Computed values

compound; symmetry; system; method; remark; result; experiment
HfRuSi4; Amm2; pressure: 4 GPa; PBE; -; volume 14.5 A^3/atom; -
Ba2TiSnO6; Fm-3m; -; PBEsol; -; static ε_r 31.1; -
Ir (iridium); -; -; RPBE; -; calculated band gap E_g 0.00 eV; band gap 0 eV (a metal, no gap)
Fe2PtPd3Ni2; Pmm2; -0.8% equibiaxial strain in (001); PBEsol; -; "density of electronic states g(E) within roughly 0.2 eV on either side of the Fermi level 0.853 states/eV per atom; electron spin polarization in an energy window around E_F -57.76 %; maximum spin magnetic moment on a single atom 3.110 μB; energy relative to the unstrained structure 1.524 meV per atom; average in-plane stress (tensile positive) -2.219 GPa"; -
TaNb3C3; R3m; +1.5% equibiaxial strain in (0001); PBE; -; ε_⊥ (normal to the (0001) plane) -0.971 %; -
VMoGe4; P2_1/m; uniaxially strained by -3% along [100]; SevenNet-0 (machine-learned potential); -; volume 15.7 A^3/atom; -
CaCH2O3Cl; C2/m; -1.5% equibiaxial strain in (001); PET-OMat-S+D3(BJ) (machine-learned potential); -; volume 11.6 A^3/atom; unstrained CaCH2O3Cl (C2/m): volume 11.88 Å³/atom (diffraction)
YFe2C2; Fddd; -; PBE; -; "a 5.930 Å; length of lattice vector b 8.408 Å; lattice parameter c 8.997 Å"; -
zinc-blende GaN; F-43m; -; LDA; without LO-TO splitting; top zone-centre optical mode 552 cm⁻¹; highest zone-centre phonon 552 cm⁻¹
Ta (tantalum); Im-3m; pressure: 1.5 GPa; revPBE; -; volume 18.4 A^3/atom; Ta (Im-3m) at ambient pressure: volume 18.01 Å³/atom (diffraction)
spinel cadmium aluminate; Fd-3m; -; PBEsol; without LO-TO splitting; top zone-centre optical mode 764 cm⁻¹; -
IrO2 (iridium oxide); Fm-3m; fixed HfO2 cell; SevenNet-0 (machine-learned potential); -; "Hill shear modulus 68.60 GPa; E_Hill 185.3 GPa; C11 355.8 GPa; C12 133.0 GPa; C44 49.05 GPa; Poisson's ratio (Hill) 0.351"; -
Li2PbNP; P4/mmm; -; PET-OMat-S (machine-learned potential); -; ΔH_f -0.01 eV/atom; -
CdPbTe2; R3m; -; LAK; -; effective mass of electrons 0.45 m0; -
Ge2SbGaS5; P3m1; -; rev-vdW-DF2; doubtful: the gap is so narrow that the bands may be inverted; directionally averaged hole effective mass (harmonic mean) 0.689 m0; -
cubic germanium selenide; -; -; HSE06; -; calculated direct band gap 0.159 eV; GeSe (Pnma): smallest direct gap 1.15 eV (single crystal, room-temperature absorption)